DFT (PBE) gives Ni$_{2}$Ge (dinickel germanide) (Pnma, No. 62) ((001)-plane biaxial strain: -0.75%) a N(E) within ~0.4 eV of E$_{F}$ of 0.493 states/eV per atom, an E(ε) − E(0) of 1.092 meV per atom and a ⟨σ$_{∥}$⟩ (tension positive) of -1.755 GPa.
DFT (PBE) predicts that BaGaGeH (P3m1) has a volume of 22 Å³/atom.
GFN1-xTB (tight binding) predicts that alpha-silicon nitride (-0.5% [0001] uniaxial strain) has a computed minimum vertical band gap of 4.791 eV. In the lab, unstrained Si3N4 (P31c) shows an optical gap of 5.6 eV (powder, diffuse reflectance edge).
GW (G0W0@PBEsol) gives ordered CuAl$_{0.5}$Ga$_{0.5}$O$_{2}$ (P$\bar{3}$m1, No. 164) ((0001) plane strained biaxially by -3%, remaining dimensions unchanged) a computed minimum vertical band gap of 3.324 eV.